Simulation summary

crystal, space group, case, method, remark, result, experiment
Mg2 O3 Zn1, C2/m, "(010) surface, 4.5 Å slab", HSE06@PBE, -, electron affinity 3.8 eV, -
Nb1 S8 W3, Cm, -, rev-vdW-DF2, -, volume 18 Å³/atom, -
Ga1 In2 P3, Imm2, "(100) surface, 8.0 Å slab", PW91, -, electron affinity 4.0 eV, -
ordered Sn0.375Ge0.625, P3m1, "indium on the tin site (InSn) (site 2 of 6), with 16.7% indium", GGA-PBE, -, lattice constant a 4.296 Å; lattice constant c 28.39 Å; mean distance from the doped site to its 4 nearest neighbours 2.670 Å; change in volume per atom -0.088 %, -
ScInN2, P4/mmm, -, MACE-MPA-0 (machine-learned potential), -, energy of formation -0.8 eV/atom, -
WMoTe4, P-6m2, "Cl substituting for Te (next to 3 Mo), 1 in 16", rev-vdW-DF2, -, lattice constant a 3.509 Å; lattice constant c 14.10 Å; mean distance from the doped site to its 3 nearest neighbours 2.486 Å; change in volume per atom -1.245 %, -
Li3Al2GaO6, P31m, "(10-10) surface, 4.6 Å film", r²SCAN, doubtful: it includes the strain energy of another functional's geometry, surface energy 1.3 J/m2, -
RuGe, Pm-3m, "(110) surface, 8.5 Å film", HSE, "doubtful: the k-mesh, or the interpolation on it, may be too coarse", work function 5.0 eV, -
ordered Hf0.5Ti0.5Si2, F222, -, PET-OMat-S (machine-learned potential), -, volume 15 Å³/atom, -
ordered HfSe0.5S1.5, -, 2D form, vdW-DF-cx, -, electron affinity 5.2 eV, -
ordered Ge0.5Si0.5O2, F222, -, GGA-PBEsol, -, density 4.758 g/cm³; mean distance to the nearest neighbour 1.797 Å; mean distance from Ge to its 6 nearest neighbours 1.873 Å, -
CdSe, -, "(110) film, about 9 Å thick, with Te for the outermost Se", WC, -, electron affinity 4.0 eV, -
monoclinic GaAlO3, C2/m, "(001) surface, 22.0 Å slab", HSE06@PBE, -, ionization energy 8.1 eV, -
ordered Hf0.5Zr0.5S2, P-3m1, "neutral sulfur monovacancy (VS) (site 3 of 4), 36-atom cell, chemical potentials of the pure elements", PBE+D3(BJ), -, defect formation energy 3.6 eV, -
As2 Ca1 Pd2, I4/mmm, -, GGA-PBEsol, -, lattice constant a 4.288 Å; lattice constant c 10.13 Å; density 7.179 g/cm³; mean distance to the nearest neighbour 2.639 Å; shortest distance between two atoms 2.452 Å, "a = 4.282, c = 10.088 Å (ThCr2Si2-type, collapsed tetragonal, powder XRD)"
B2 LaHg, -, "(110) surface, 13.8 Å slab", GGA-PBE, -, mean distance to the nearest neighbour 3.317 Å; distance between the film's outermost nuclei 10.91 Å; shortest distance between two atoms 3.265 Å, -
massicot (PbO), -, -, PBE+D3, -, energy of formation -1.1 eV/atom, "formation enthalpy = -218.1 kJ/mol (massicot, 298.15 K)"
ordered Ta0.75Nb0.25S2, P-3m1, -, r²SCAN, doubtful: it includes the strain energy of another functional's geometry, energy of mixing from TaS2 and NbS2 in the P-3m1 structure -2.811 meV/atom, -
Si3GeSn2, Imm2, "(100) surface, 4.2 Å film, hydrogen-capped", GGA-PBE, -, computed band gap 1.3 eV, -
hexagonal LiO, -, "(11-20) surface, 6.3 Å slab", HSE06@PBE, -, computed smallest direct gap 4.531 eV, "bulk LiO (P63/mmc): optical gap = 3.0 eV (powder, 295 K, UV/Vis diffuse reflectance)"
Mg6 S2 Se1 Te3, P-62m, -, PET-OMAD-S (machine-learned potential), -, volume 22 Å³/atom, -
C5 Ti8, R-3m, "neutral titanium monovacancy (VTi) (3-fold site), C-rich limit, 26-atom supercell", LDA, doubtful: it includes the strain energy of another functional's geometry, defect formation energy 3.7 eV, -
ordered Ga0.2Al0.8As0.4P0.6, P1, -, PBE+D3(BJ), doubtful: it includes the strain energy of another functional's geometry, energy of mixing from GaAl4As5 and GaAl4P5 in the I-4 structure 5.404 meV/atom, -
Ni1 Sb1 Zn1, F-43m, "(110) surface, 4.1 Å slab", GGA-PBE, -, work function 4.3 eV, -
zincblende CdS, -, -, PET-OMat-S (machine-learned potential), -, volume 26 Å³/atom, volume = 24.81 Å³/atom (diffraction)
B2 N1 P1, R3m, "(11-20) surface, 13.0 Å slab", GGA-PBEsol, -, mean distance to the nearest neighbour 1.646 Å; distance between the film's outermost nuclei 12.41 Å; shortest distance between two atoms 1.482 Å, -
MgZnO2, R-3m, "neutral Zn-on-Mg antisite, 28-atom cell, from the pure elements", SevenNet-0 (machine-learned potential), -, defect formation energy 2.8 eV, -
Cu2 Ni1 Pt1, C2/m, "(010) surface, 6.6 Å slab", GGA-PBEsol, -, density of states within about 0.2 eV of the Fermi level 0.983 states/eV per atom; spin polarisation near the Fermi level -29.78 %; largest spin moment on one atom 0.621 μB, -
ordered In0.5Ga0.5S, P-6m2, "neutral native sulfur interstitial (S_i), cell size N_atoms = 32", HSE, -, computed widest gap near the Fermi level 1.738 eV; computed gap between filled and empty levels 1.738 eV, -
ordered W0.5Mo0.5Ge0.5Si1.5, Amm2, "(010) surface, 6.8 Å slab", GGA-PBEsol, -, work function 4.4 eV, -
ordered WS0.5Se1.5, P3m1, "antimony on the selenium site (SbSe) (site 2 of 3), 1-in-12 replacement", HSE, doubtful, net spin moment of the cell 0.500 μB; largest spin moment on one atom 0.066 μB, -
Pb5S4Se, C2/m, "(100) surface, 6.2 Å film", r²SCAN, -, surface energy 0.5 J/m2, -